| Crystal | Space group | System | Functional | Remark | Result | measured |
|---|---|---|---|---|---|---|
| rock salt NaBr | - | (110) surface, 8.4 Å thin film | GGA-PBEsol | - | surface energy 0.3 J/m2 | NaBr (Fm-3m): surface energy 0.178 J/m² ((001) face, extrapolated to 0 K, cleavage or contact angle) |
| InGa2PAs2 | I-4m2 | - | PET-OMAD-S (machine-learned potential) | - | formation energy -0.3 eV/atom | - |
| Al4AsPSb2 | Cm | - | MACE-MPA-0 (machine-learned potential) | - | formation energy -0.3 eV/atom | - |
| Rh2Th | P63/mmc | - | MACE-MPA-0 (machine-learned potential) | - | formation energy -0.8 eV/atom | - |
| 2H-SiC | - | neutral carbon-on-silicon antisite defect (C_Si), 36-atom simulation cell, C-rich chemical potentials | PBE+D3(BJ) | doubtful: it includes the strain energy of another functional's geometry | formation energy 3.3 eV | - |
| CuAu-ordered GaAlN2 | P-4m2 | - | GGA-PBE | - | mean electronic relative permittivity 5.226 | Al0.5Ga0.5N (alloy, P63mc): electronic permittivity 4.4 (film, in the basal plane, infrared ellipsometry) |
| RhCo | R-3m | (11-20) surface, 7.8 Å film | GGA-PBEsol | - | magnetic moment 1.2 μB/atom | - |
| CuBaF4 | Cmc21 | - | GGA-PBEsol | - | largest spin moment on one atom 0.720 μB | - |
| ZnMgK2F6 | Fm-3m | - | SevenNet-l3i5 (machine-learned potential) | - | formation energy -3.0 eV/atom | - |
| NiCoSi4 | R-3m | aluminum substitutional on silicon (Al_Si) (10-fold site), 1/16 substitution | GGA-PBEsol | - | lattice constant a 3.783 Å; lattice constant c 18.55 Å; mean distance from the doped site to its 10 nearest neighbours 2.536 Å; change in volume per atom 0.921 % | - |
| AlGaIn2N4 | P3m1 | - | HSEsol | - | theoretical widest gap near the Fermi level 1.739 eV; theoretical gap between filled and empty levels 1.739 eV | - |
| sulvanite Cu3NbS4 | P-43m | Cl substituting for S, 12.5% Cl | GGA-PBEsol | doubtful | net spin moment of the cell 0.158 μB; largest spin moment on one atom 0.051 μB | - |
| LiNbO3-type MgSiO3 | - | - | GGA-PBE | - | electron effective mass 0.43 m_e | - |
| Ruddlesden-Popper Ba2PbO4 | I4/mmm | (001) surface, 19.9 Å film | GGA-PBEsol | - | ionization potential 4.0 eV | - |
| VLaN2F2 | Imma | - | PET-MAD-S 1.6 (machine-learned potential) | - | formation energy -2.4 eV/atom | - |
| Si3C5 | P-43m | - | GFN1-xTB (tight binding) | - | highest zone-centre vibration of the computed cell 826.6 cm⁻¹; energy of mixing from C and Si in the Fd-3m structure 367.9 meV/atom | - |